{"formula": "WMoRu3Co3", "sg": "Pm, No. 6", "xc": "DFT-LDA", "remark": "doubtful: it includes the strain energy of another functional's geometry", "ΔE_f [eV per atom]": -0.07}
{"formula": "geikielite (MgTiO3)", "sg": "R-3, No. 148", "case": "[11-20] axis strained uniaxially by -3%", "xc": "PET-OMat-S (machine-learned potential)", "cell volume per atom [Å³ per atom]": 10.4, "experimental value": "unstrained MgTiO3 (R-3): volume = 10.25 Å³/atom (diffraction)"}
{"formula": "In2GaAlO6", "sg": "R3, No. 146", "xc": "r2SCAN meta-GGA", "calculated smallest valence-to-conduction band gap at the same k-point [eV]": 2.860}
{"formula": "Cs2O6IBr", "sg": "Cm", "case": "-1% biaxial strain in the (001) plane", "xc": "DFT (PBEsol)", "longest O bond length in the first coordination shell [angstrom]": 1.834, "strain along the (001) plane normal [%]": 0.995}
{"formula": "WS2", "case": "nanosheet", "xc": "DFT (PBE)", "ionization energy [eV]": 5.69}
{"formula": "GaAl2N3", "sg": "C222", "case": "+3% biaxial strain in the (100) plane, other dimensions held", "xc": "r2SCAN meta-GGA", "calculated band gap [eV]": 3.26, "experimental value": "GaAl2N3 (alloy, P63mc): band gap = 4.87 eV (film, optical transmittance and reflectance)"}
{"formula": "PbTi2SiO8", "sg": "P3m1, No. 156", "xc": "PBEsol0", "calculated smallest valence-to-conduction band gap at the same k-point [eV]": 3.977}
{"formula": "MgZn5O6", "sg": "Cm, No. 8", "case": "(001) in-plane biaxial strain of -1.5%", "xc": "DFT (PBE)", "cell volume per atom [Å³ per atom]": 12.2}
{"formula": "ordered NaI0.75Cl0.25", "sg": "Pm-3m, No. 221", "xc": "PET-MAD-S 1.6+D3(BJ) (machine-learned potential)", "remark": "without LO-TO splitting", "highest phonon wavenumber at q = 0 (without LO–TO splitting) [cm^-1]": 171}
{"formula": "CsSrFe4As4", "sg": "C2/m, No. 12", "xc": "rSCAN", "remark": "doubtful: it includes the strain energy of another functional's geometry", "ΔE_f [eV per atom]": -0.28}
{"formula": "Cs2LaLuS4", "sg": "C2/m, No. 12", "xc": "r2SCAN meta-GGA", "calculated smallest valence-to-conduction band gap at the same k-point [eV]": 2.703}
{"formula": "Bi2Te3-type In2Te3", "xc": "PBE+D3(BJ)", "cell volume per atom [Å³ per atom]": 30.0, "experimental value": "In2Te3 (F-43m): volume = 35.18 Å³/atom (diffraction)"}
{"formula": "InBAsP", "sg": "Pmn2_1, No. 31", "xc": "PET-OMat-S (machine-learned potential)", "cell volume per atom [Å³ per atom]": 19.3}
{"formula": "PtPdNi2Ge4", "sg": "Pm, No. 6", "xc": "DFT (PBE)", "density of states N(E) averaged over approximately E_F ± 0.2 eV [states/eV per atom]": 0.310}
{"formula": "Nb3Au", "sg": "Pm-3n, No. 223", "xc": "DFT (PBEsol)", "density of states N(E) averaged over approximately E_F ± 0.2 eV [states/eV per atom]": 1.385}
{"formula": "SrPd2As2", "sg": "P4/nmm", "xc": "BLYP", "density of states N(E) averaged over approximately E_F ± 0.2 eV [states/eV per atom]": 0.485}